Within MACE-MPA-0 (machine-learned potential), Ga2Pd2Ge (P-3m1) is found to have an elastic constant C44 of 24.60 GPa, a Poisson's ratio (Hill average) of 0.374, a longitudinal speed of sound in a polycrystal of 3.943 km/s, a transverse speed of sound in a polycrystal of 1.768 km/s and an elastic Debye temperature of 231.1 K.
Within PET-OMat-S (machine-learned potential), Rh3Zn2In (P4/mmm) is found to have an elastic constant C44 of 84.44 GPa, a Poisson's ratio (Hill average) of 0.308, a longitudinal speed of sound in a polycrystal of 4.932 km/s, a transverse speed of sound in a polycrystal of 2.599 km/s and an elastic Debye temperature of 352.1 K.
AlRb2H5 (P4/mmm) was studied in PET-OMAD-S (machine-learned potential), where its elastic constant C44 equals 19.97 GPa, its Poisson's ratio (Hill average) equals 0.163, its longitudinal speed of sound in a polycrystal equals 3.985 km/s, its transverse speed of sound in a polycrystal equals 2.530 km/s and its elastic Debye temperature equals 323.2 K.
Within PET-OMat-S (machine-learned potential), NiRh3Mg4 (R-3m) is found to have an elastic constant C44 of 47.49 GPa, a Poisson's ratio (Hill average) of 0.283, a longitudinal speed of sound in a polycrystal of 5.277 km/s, a transverse speed of sound in a polycrystal of 2.901 km/s and an elastic Debye temperature of 391.2 K.
Within DFT-PBEsol, Sc3FeN (Pm-3m) is found to have an elastic constant C44 of 68.26 GPa, a largest spin moment on one atom of 2.154 μB, a Poisson's ratio (Hill average) of 0.255, a longitudinal speed of sound in a polycrystal of 6.833 km/s, a transverse speed of sound in a polycrystal of 3.917 km/s and an elastic Debye temperature of 513.2 K.
Within PET-OMat-S (machine-learned potential), AgCaBaNaBr6 (R3) is found to have an elastic constant C44 of 6.05 GPa, a highest zone-centre vibration of the computed cell of 174.9 cm⁻¹, a Poisson's ratio (Hill average) of 0.368, a longitudinal speed of sound in a polycrystal of 2.686 km/s, a transverse speed of sound in a polycrystal of 1.227 km/s and an elastic Debye temperature of 127.0 K.
Within DFT-PBEsol, Bi2AgK2Rb3 (R-3m) is found to have an elastic constant C44 of 3.11 GPa, a highest zone-centre vibration of the computed cell of 163.3 cm⁻¹, a Poisson's ratio (Hill average) of 0.302, a longitudinal speed of sound in a polycrystal of 2.255 km/s, a transverse speed of sound in a polycrystal of 1.200 km/s and an elastic Debye temperature of 116.6 K.
LiFeCl4 (I-4) was studied in PET-OMat-S (machine-learned potential) (remark: doubtful: it relaxed to a cell whose proportions differ from the given one's by over 8%), where its elastic constant C44 equals 4.69 GPa, its Poisson's ratio (Hill average) equals 0.173, its longitudinal speed of sound in a polycrystal equals 2.060 km/s, its transverse speed of sound in a polycrystal equals 1.295 km/s and its elastic Debye temperature equals 136.1 K.
In the lab, GaCuTe2 (I-42d) shows a longitudinal speed of sound of 3.985 km/s (polycrystal, ultrasonic pulse-echo), a transverse speed of sound of 2.072 km/s and a Debye temperature of 226.2 K (low-temperature limit, T to 0 K). chalcopyrite GaCuTe2 (I-42d) was studied in PET-OMAD-S (machine-learned potential), where its elastic constant C44 equals 30.80 GPa, its Poisson's ratio (Hill average) equals 0.315, its longitudinal speed of sound in a polycrystal equals 3.724 km/s, its transverse speed of sound in a polycrystal equals 1.935 km/s and its elastic Debye temperature equals 215.1 K.
SrCaO2 (R-3m) was studied in rigid-ion Morse (force field), where its elastic constant C44 equals 70.95 GPa, its Poisson's ratio (Hill average) equals 0.269, its longitudinal speed of sound in a polycrystal equals 6.142 km/s, its transverse speed of sound in a polycrystal equals 3.453 km/s and its elastic Debye temperature equals 461.8 K.
Within MACE-MPA-0 (machine-learned potential), AgNa2AsS4 (I-4) is found to have an elastic constant C44 of 9.78 GPa, a Poisson's ratio (Hill average) of 0.338, a longitudinal speed of sound in a polycrystal of 3.530 km/s, a transverse speed of sound in a polycrystal of 1.745 km/s and an elastic Debye temperature of 203.5 K.
Within MACE-MPA-0 (machine-learned potential), Pt2Ta5Zr (P-4m2) is found to have an elastic constant C44 of 68.84 GPa, a Poisson's ratio (Hill average) of 0.342, a longitudinal speed of sound in a polycrystal of 4.692 km/s, a transverse speed of sound in a polycrystal of 2.302 km/s and an elastic Debye temperature of 296.2 K.
Within MACE-MPA-0 (machine-learned potential), Ni3Mo (P63/mmc) is found to have an elastic constant C44 of 78.01 GPa, a Poisson's ratio (Hill average) of 0.313, a longitudinal speed of sound in a polycrystal of 5.853 km/s, a transverse speed of sound in a polycrystal of 3.052 km/s and an elastic Debye temperature of 443.9 K.
Within PET-OMAD-S (machine-learned potential), MgCdHg2Se4 (I-42m) is found to have an elastic constant C44 of 21.18 GPa, a Poisson's ratio (Hill average) of 0.368, a longitudinal speed of sound in a polycrystal of 3.287 km/s, a transverse speed of sound in a polycrystal of 1.503 km/s and an elastic Debye temperature of 166.2 K.
Within PET-MAD-S 1.6 (machine-learned potential), Ba4H4At3I (I4mm) is found to have an elastic constant C44 of 14.06 GPa, a Poisson's ratio (Hill average) of 0.239, a longitudinal speed of sound in a polycrystal of 2.463 km/s, a transverse speed of sound in a polycrystal of 1.443 km/s and an elastic Debye temperature of 151.3 K.
Pb2FrF5 (I4/mmm) was studied in hybrid DFT (HSE06), where its elastic constant C44 equals -1.03 GPa.
Within PET-OMAD-S (machine-learned potential), Cu2MgSiS4 (I-42m) is found to have an elastic constant C44 of 39.75 GPa, a Poisson's ratio (Hill average) of 0.340, a longitudinal speed of sound in a polycrystal of 5.839 km/s, a transverse speed of sound in a polycrystal of 2.875 km/s and an elastic Debye temperature of 365.1 K.
Within PET-OMat-S (machine-learned potential), AuLa2 (R-3m) is found to have an elastic constant C44 of 15.15 GPa, a Poisson's ratio (Hill average) of 0.382, a longitudinal speed of sound in a polycrystal of 2.390 km/s, a transverse speed of sound in a polycrystal of 1.043 km/s and an elastic Debye temperature of 108.7 K.
Within SevenNet-0 (machine-learned potential), Ba2CuAgN (P4/mmm) is found to have an elastic constant C44 of 14.66 GPa, a Poisson's ratio (Hill average) of 0.322, a longitudinal speed of sound in a polycrystal of 3.412 km/s, a transverse speed of sound in a polycrystal of 1.747 km/s and an elastic Debye temperature of 196.5 K.
ZnSiSb2 (I-42d) was studied in SevenNet-0+D3(BJ) (machine-learned potential), where its elastic constant C44 equals 9.78 GPa, its Poisson's ratio (Hill average) equals 0.431, its longitudinal speed of sound in a polycrystal equals 3.679 km/s, its transverse speed of sound in a polycrystal equals 1.280 km/s and its elastic Debye temperature equals 144.1 K.
Within hybrid DFT (HSE06), Ni6TiHf (P-6m2) is found to have an elastic constant C44 of 58.34 GPa, a Poisson's ratio (Hill average) of 0.318, a longitudinal speed of sound in a polycrystal of 5.594 km/s, a transverse speed of sound in a polycrystal of 2.892 km/s and an elastic Debye temperature of 421.2 K.
AgPdSrBa (F-43m) was studied in DFT-PBEsol, where its elastic constant C44 equals 14.30 GPa, its Drude plasma energy (mean over directions) equals 4.201 eV, its resistivity times mean free path, ρλ (mean over directions) equals 17.00 10⁻¹⁶ Ω m², its Poisson's ratio (Hill average) equals 0.320, its longitudinal speed of sound in a polycrystal equals 2.954 km/s and its transverse speed of sound in a polycrystal equals 1.521 km/s.
Zn2HgMg2S5 (R3m) was studied in PET-OMat-S (machine-learned potential), where its elastic constant C44 equals 18.52 GPa, its Poisson's ratio (Hill average) equals 0.333, its longitudinal speed of sound in a polycrystal equals 4.680 km/s, its transverse speed of sound in a polycrystal equals 2.341 km/s and its elastic Debye temperature equals 276.4 K.
MnFeAl2 (P4/mmm) was studied in hybrid DFT (HSE06) (remark: doubtful: it relaxed to a cell whose proportions differ from the given one's by over 8%), where its elastic constant C44 equals 71.62 GPa and its largest spin moment on one atom equals 4.159 μB.
Within rev-vdW-DF2, TaPt3 (Pm-3m) is found to have an elastic constant C44 of 67.28 GPa, a Poisson's ratio (Hill average) of 0.381, a longitudinal speed of sound in a polycrystal of 4.277 km/s, a transverse speed of sound in a polycrystal of 1.877 km/s and an elastic Debye temperature of 251.6 K.
Within PET-OMat-S (machine-learned potential), Ga2In3P5 (R3m) is found to have an elastic constant C44 of 31.80 GPa, a Poisson's ratio (Hill average) of 0.265, a Vickers hardness (empirical estimate) of 5.326 GPa, a longitudinal speed of sound in a polycrystal of 5.020 km/s, a transverse speed of sound in a polycrystal of 2.837 km/s and an elastic Debye temperature of 324.8 K.
Within PET-MAD-S 1.6 (machine-learned potential), AlGa3BSb5 (R3m) is found to have an elastic constant C44 of 32.22 GPa, a Poisson's ratio (Hill average) of 0.243, a Vickers hardness (empirical estimate) of 5.211 GPa, a longitudinal speed of sound in a polycrystal of 4.377 km/s, a transverse speed of sound in a polycrystal of 2.550 km/s and an elastic Debye temperature of 281.5 K.
Within MACE-MPA-0 (machine-learned potential), La3O2S (P-3m1) is found to have an elastic constant C44 of 63.47 GPa, a Poisson's ratio (Hill average) of 0.299, a longitudinal speed of sound in a polycrystal of 4.857 km/s, a transverse speed of sound in a polycrystal of 2.600 km/s and an elastic Debye temperature of 322.3 K.
Within PET-MAD-S 1.6+D3(BJ) (machine-learned potential), TlSrCsCl6 (P312) is found to have an elastic constant C44 of 6.58 GPa, a Poisson's ratio (Hill average) of 0.376, a longitudinal speed of sound in a polycrystal of 2.383 km/s, a transverse speed of sound in a polycrystal of 1.063 km/s and an elastic Debye temperature of 107.0 K.
AlAgCo2 (P3m1) was studied in EAM (force field), where its elastic constant C44 equals 41.45 GPa, its Poisson's ratio (Hill average) equals 0.344, its longitudinal speed of sound in a polycrystal equals 5.049 km/s, its transverse speed of sound in a polycrystal equals 2.462 km/s and its elastic Debye temperature equals 341.5 K.
Within PET-MAD-S 1.6 (machine-learned potential), LiRbGeF6 (P312) is found to have an elastic constant C44 of 15.81 GPa, a Poisson's ratio (Hill average) of 0.292, a longitudinal speed of sound in a polycrystal of 3.912 km/s, a transverse speed of sound in a polycrystal of 2.121 km/s and an elastic Debye temperature of 283.4 K.
Within PET-OMat-S+D3(BJ) (machine-learned potential), Sn2CdMgP4 (I-4) is found to have an elastic constant C44 of 40.56 GPa, a Poisson's ratio (Hill average) of 0.297, a longitudinal speed of sound in a polycrystal of 4.884 km/s, a transverse speed of sound in a polycrystal of 2.623 km/s and an elastic Debye temperature of 298.7 K.